DFT results

orthorhombic MgZn$_2$Te$_3$ (space group No. 44) was studied in PET-OMAD-S+D3(BJ) (machine-learned potential), where its frequency of the lowest Γ-point optical mode (negative values denote imaginary frequencies) equals 46.42 cm-1.

trigonal InAl$_5$P$_3$N$_3$ (space group No. 156) was studied in HSE06, where its calculated direct band gap equals 0.162 eV.

hexagonal CsAgS (space group No. 187) was studied in RPA@r²SCAN, where its formation energy from the elements equals -0.84 eV/atom.

Within HSE03, HfAsP (space group P4/nmm) is found to have a calculated VBM–CBM gap of 0.00 eV.

Within HISS+SOC, Pb5ZnSe6 (space group C2/m) is found to have a calculated VBM–CBM gap of 0.85 eV.

Within PBEsol, antifluorite lithium telluride is found to have a cell volume per atom of 22.3 Å^3/atom. When it is measured, the volume is 22.93 Å³/atom (diffraction).

rocksaline MgMoN$_2$ (+4.5% biaxial strain in the (10-10) plane) was studied in r²SCAN, where its cell volume per atom equals 10.3 Å^3/atom. In the lab, unstrained MgMoN2 (P63/mmc) shows a volume of 9.68 Å³/atom (298 K, diffraction).

rhombohedral CdMg$_2$S$_2$Se (space group No. 160) (at 4 GPa) was studied in r²SCAN (remark: without LO-TO splitting), where its ω$_{max}$(Γ) equals 372 cm-1.

Within r²SCAN, HgCdZn2Te4 (space group P-4m2) is found to have a frequency of the lowest Γ-point optical mode (negative values denote imaginary frequencies) of 25.83 cm-1, a directionally averaged lattice thermal conductivity κ$_L$ at 300 K of 2.074 W/m·K, a κ$_{ph}$(300 K) perpendicular to the c axis of 2.471 W/m·K and an isotropic average of the lattice thermal conductivity tensor at 300 K in the absence of isotopic disorder of 2.099 W/m·K.

Within PBEsol, tetragonal MgNiP (space group No. 139) is found to have an ab-plane ρ × λ of 15.33 10⁻¹⁶ Ω m², a product of resistivity and electron mean free path along the c direction of 32.18 10⁻¹⁶ Ω m², a Poisson's ratio from the Hill-averaged bulk and shear moduli of 0.283, a longitudinal acoustic velocity (polycrystalline average) of 6.494 km s⁻¹, a transverse acoustic velocity v$_T$ in polycrystalline form of 3.573 km s⁻¹ and an elastic Debye temperature θ$_D$ of 493.6 K.

cubic RhRuAl$_2$ (space group No. 225) was studied in RPA@r²SCAN, where its formation energy from the elements equals -0.93 eV/atom.

Within PBEsol, monoclinic Mo$_3$WO$_{12}$ (space group No. 8) is found to have a cell volume per atom of 14.0 Å^3/atom.

Within PET-OMAD-S (machine-learned potential), orthorhombic RuRhPtAl$_3$ (space group No. 38) (+1.5% biaxial strain in the (001) plane) is found to have a frequency of the lowest Γ-point optical mode (negative values denote imaginary frequencies) of 109.5 cm-1.

Within r²SCAN, trigonal Al$_3$BP$_3$Sb (space group No. 156) is found to have a frequency of the lowest Γ-point optical mode (negative values denote imaginary frequencies) of 52.17 cm-1.

Within r²SCAN, tetragonal SrMoF$_6$ (space group No. 87) is found to have a magnetization M of 0.25 Bohr magnetons per atom.

tetragonal Pb$_2$CaAsBr$_2$Cl (space group No. 123) (on the lattice of Pb2CaSbBr2Cl) was studied in r²SCAN, where its mean nearest-neighbour distance equals 3.089 Å and its average nearest-neighbor distance at the 6-coordinate As site equals 3.108 Å.

Within HSE06, orthorhombic AgAuCuZn (space group No. 47) (on the lattice of RhAuCuZn) is found to have a N(E) within ~0.2 eV of E$_F$ of 0.239 states/eV per atom and an avg. Fermi velocity v$_F$ of 10.87 10⁵ m/s.

Within PBEsol, MgCdSSe (space group P3m1) (-1.5% biaxial strain in the (0001) plane, other dimensions held) is found to have a calculated VBM–CBM gap of 1.39 eV.

Within r²SCAN, V2Se5 (space group P21/m) is found to have a N(E) within ~0.4 eV of E$_F$ of 0.369 states/eV per atom, a DOS spin polarization near E$_F$ of 45.56 % and a maximum atom-resolved spin moment of 1.412 μ_B.

Sr2ZnIn3 (space group Cm) (on the lattice of Sr2MgIn3) was studied in optB88-vdW, where its N(E) within ~0.2 eV of E$_F$ equals 0.387 states/eV per atom.

Within HSE06, cubic NbRu$_2$Mn (space group No. 225) is found to have a DOS spin polarization near E$_F$ of 57.82 % and a maximum atom-resolved spin moment of 4.185 μ_B.

Within PBEsol, tetragonal Cs$_2$HgS$_2$ (space group No. 139) is found to have a calculated VBM–CBM gap of 2.11 eV.

trigonal Si$_3$C (space group No. 157) was studied in HSEsol, where its calculated VBM–CBM gap equals 1.42 eV.

tetragonal MoGaSb (space group No. 107) was studied in PBEsol, where its bulk resistivity × MFP, directional mean equals 58.78 10⁻¹⁶ Ω m², its ab-plane ρ × λ equals 69.31 10⁻¹⁶ Ω m², its product of resistivity and electron mean free path along the c direction equals 45.08 10⁻¹⁶ Ω m², its Poisson's ratio from the Hill-averaged bulk and shear moduli equals 0.197, its longitudinal acoustic velocity (polycrystalline average) equals 5.744 km s⁻¹ and its transverse acoustic velocity v$_T$ in polycrystalline form equals 3.530 km s⁻¹.